Simulation summary

DFT (PBE) predicts that orthorhombic Au<sub>3</sub>Tm [Pmmn] has a volume of 20 Å³ per atom. Experiment gives Au3Tm (Pmmn) a volume of 18.83 Å³/atom (diffraction).
vdW-DF-cx gives A15 PbNb<sub>3</sub> a lattice constant a of 5.315 Å. As measured, it has a = 5.333 Å (diffraction).
revPBE+D3 gives scheelite SrWO4 [I41/a] a static dielectric constant of 9. In the lab, it shows a static permittivity of 7.9 (ceramic, microwave frequency).
r2SCAN+rVV10 gives Mn15Si26 [I-42d] a formation energy of -0.3 eV per atom.
mBJ predicts that BaIn2O4 [P21/c] (on the r2SCAN structure) has a theoretical band gap of 2.9 eV. As measured, it has a band gap of 2.8 eV (monoclinic, powder, diffuse reflectance).
DFT (PBEsol) gives marcasite-type osmium diphosphide a formation energy of -0.6 eV per atom. Experiment gives it a formation enthalpy of -33 kcal/mol (298 K).
DFT (PBE) predicts that Ba2BiInS5 [Cmc21] has a formation energy of -1.3 eV per atom.
r2SCANh predicts that magnesium aluminium oxide spinel [Fd-3m] (remark: without LO-TO splitting) has a highest zone-center phonon frequency of 780 cm⁻¹. In the lab, it shows a highest zone-centre phonon of 768 cm⁻¹ (cubic spinel, single crystal, confocal Raman).
vdW-DF3-opt2 gives orthorhombic CsPbBr3 [Pnma] (remark: it relaxed far from the starting structure) a formation energy of -1.3 eV per atom.
r2SCAN+U predicts that ilmenite iron titanium trioxide has a spin moment of Fe of 3.42 μB. When FeTiO3 (R-3) is measured, the ordered moment is 4 μB (ilmenite, for Fe).
r2SCANh predicts that orthorhombic Cs2ZnGe3Se8 [P212121, orthorhombic] has a theoretical least direct gap of 2.40 eV. When it is measured, the band gap is 2.31 eV (orthorhombic).
HSEsol gives zinc-blende ZnTe a static dielectric constant of 10. When it is measured, the static permittivity is 9.67 (sphalerite).